Calculations on TiOF₂ (P4mm) with r2SCAN+rVV10 yield a mean atomic volume of 14 Å³/atom. Calculations on the nickel iridium beryllium boride NiIrBeB (P3m1) with DFT-r2SCAN yield a mean atomic volume of 10 Å³/atom. With DFT-PBEsol, we obtain for CaNiAs (P63/mmc) a mean atomic volume of 19 Å³/atom. With r2SCAN+D4, we obtain for Sb₂OSeS (C2/m) a mean atomic volume of 23 Å³/atom. With DFT-r2SCAN, we obtain for 2H-LiTaSe₂ a mean atomic volume of 18 Å³/atom. With DFT-r2SCAN, we obtain for Li3CoNi3Al7 (R3m) a mean atomic volume of 12 Å³/atom. Calculations on intermetallic ScPdAu₃ (Cm) with DFT-r2SCAN yield a mean atomic volume of 17 Å³/atom. With DFT-r2SCAN, we obtain for the sodium strontium tin sulfide Na₂SrSnS₄ (Fmm2) a mean atomic volume of 24 Å³/atom. Experimentally, Na2SrSnS4 (R3c) has a volume of 24.32 Å³/atom (296 K, diffraction). With DFT-r2SCAN, we obtain for CaYO(BO₃) (R32) a mean atomic volume of 12 Å³/atom. Calculations on the potassium lithium telluride K₂Li₄Te₅ (Immm) with DFT-r2SCAN yield a mean atomic volume of 29 Å³/atom. With r2SCAN+rVV10, we obtain for the palladium platinum arsenide PdPtAs₄ (P2₁/c) a mean atomic volume of 18 Å³/atom. Calculations on AuSbBr₄ (C2) with DFT-r2SCAN yield a mean atomic volume of 36 Å³/atom. With DFT-r2SCAN, we obtain for Sm₄O₄Se₃ (Amm2) a mean atomic volume of 19 Å³/atom. As measured, it has a volume of 19.02 Å³/atom (293 K, diffraction). With DFT-r2SCAN, we obtain for Zn(N₃)₂ (I-42d) a mean atomic volume of 18 Å³/atom. With DFT-r2SCAN, we obtain for the tin niobium oxide Sn₂Nb₂O₇ (I4₁) a mean atomic volume of 14 Å³/atom. Calculations on AlI₂Br (Cmc2₁) with r2SCAN+D4 yield a mean atomic volume of 40 Å³/atom. Calculations on SrSb₂SeF (I4/mmm) with r2SCAN+rVV10 yield a mean atomic volume of 25 Å³/atom. Calculations on intermetallic LiCaCd (Pnma) with DFT-PBEsol yield a mean atomic volume of 25 Å³/atom. Calculations on Mo₄S₈I (P2/m) with r2SCAN+rVV10 yield a mean atomic volume of 21 Å³/atom. Calculations on TaGa3 (I4/mmm) with DFT-PBEsol yield a mean atomic volume of 15 Å³/atom. Measurements on it find a volume of 16.05 Å³/atom (diffraction). With DFT-r2SCAN, we obtain for the barium aluminum hydride BaAlH₅ (P2₁) a mean atomic volume of 12 Å³/atom. With r2SCAN+rVV10, we obtain for KPt₂Po₃ (R-3m) a mean atomic volume of 31 Å³/atom. Calculations on CsAsF₆ (R-3) with DFT-r2SCAN yield a mean atomic volume of 17 Å³/atom. Calculations on ZrRuSi (P-62m) with DFT-r2SCAN yield a mean atomic volume of 16 Å³/atom. In the lab, it shows a volume of 15.78 Å³/atom (diffraction). Calculations on CaGe₂As₂ (R-3m) with DFT-r2SCAN yield a mean atomic volume of 23 Å³/atom. Calculations on intermetallic SrGa₂Sn₄ (Amm2) with DFT-HSE06 yield a mean atomic volume of 30 Å³/atom. Calculations on the rubidium copper tantalum sulfide Rb₂CuTaS₄ (Fddd) with DFT-r2SCAN yield a mean atomic volume of 28 Å³/atom. As measured, it has a volume of 28.19 Å³/atom (diffraction). Calculations on the iridium arsenide IrAs₃ (Im-3) with DFT-r2SCAN yield a mean atomic volume of 19 Å³/atom. As measured, it has a volume of 18.97 Å³/atom (diffraction). With r2SCAN+rVV10, we obtain for the gallium aluminum fluoride GaAlF₆ (R-3) a mean atomic volume of 11 Å³/atom. With DFT-HSE06, we obtain for the lithium magnesium gallium oxide LiMg₃GaO₅ (Cm) a mean atomic volume of 9 Å³/atom. Calculations on the potassium nickel selenide K₂NiSe₂ (Immm) with r2SCAN+rVV10 yield a mean atomic volume of 25 Å³/atom. Calculations on CsRbSeO₃ (P-3m1) with DFT-r2SCAN yield a mean atomic volume of 23 Å³/atom.